Simulation summary

formula & space group & system & functional & volume [Å³ per atom] & measured \\
\hline
rhombohedral CsKH$_{2}$ & #160 & - & LDA & 23.8 & - \\
Cu & - & uniaxial [110] strain of +1% & MS-PBEl & 11.4 & unstrained Cu (Fm-3m): volume = 11.83 Å³/atom (diffraction) \\
In2Al2P3As & P-4m2 & +1.5% uniaxial strain along [110] & r2SCAN & 23.7 & - \\
A15 Nb$_{3}$Sn & #223 & - & r2SCAN & 18.7 & volume = 18.49 Å³/atom (diffraction) \\
half-Heusler TiIrAs & - & - & PET-OMAD-S (machine-learned potential) & 16.9 & - \\
tetragonal SnPb$_{3}$S$_{8}$ & #89 & - & PBEsol & 22.6 & - \\
orthorhombic AuAsS & #62 & - & r2SCAN & 22.8 & - \\
InGa2Sb3 & Imm2 & - & PET-OMat-S (machine-learned potential) & 32.1 & - \\
hexagonal Pt$_{2}$Si$_{3}$ & #194 & - & PBEsol & 15.8 & - \\
orthorhombic Ge$_{2}$Sn$_{3}$Si$_{2}$C & #38 & - & r2SCAN & 23.3 & - \\
tetragonal Sr$_{2}$HgGe & #139 & - & MS-B86bl & 30.6 & - \\
hexagonal Hf$_{2}$SiO & #194 & - & HSE12s+SOC & 14.5 & - \\
rhombohedral In$_{6}$AlN$_{7}$ & #160 & - & PET-OMat-S (machine-learned potential) & 15.3 & - \\
β-HfMo$_{2}$O$_{8}$ & #15 & uniaxial [100] strain of -1.5% & PBEsol & 12.8 & - \\
Sc2CF2 & P-3m1 & - & PBEsol & 12.8 & - \\
orthorhombic NbMoSi & #69 & - & HSE06 & 15.1 & - \\
hexagonal SrPt$_{3}$Si$_{2}$ & #191 & - & PBEsol & 17.3 & - \\
tetragonal NaGaO$_{2}$ & #122 & - & optB88-vdW & 13.1 & NaGaO2 (Pna21): volume = 13.12 Å³/atom (diffraction) \\
tetragonal Cu$_{2}$HgPbS$_{4}$ & #121 & - & vdW-DF-C09 & 22.3 & - \\
orthorhombic NbCo$_{5}$ & #65 & - & r2SCAN & 11.7 & - \\
hexagonal H & #194 & pressurized to 1 GPa & PET-MAD-S 1.6+D3(BJ) (machine-learned potential) & 8.7 & - \\
LiVTe2 & P63/mmc & - & PET-OMAD-S (machine-learned potential) & 20.7 & - \\
hexagonal Ti$_{2}$SnN & #194 & - & r²SCAN+SOC & 14.5 & - \\
cubic Rh$_{2}$CuGe & #225 & - & PET-OMAD-S (machine-learned potential) & 12.9 & - \\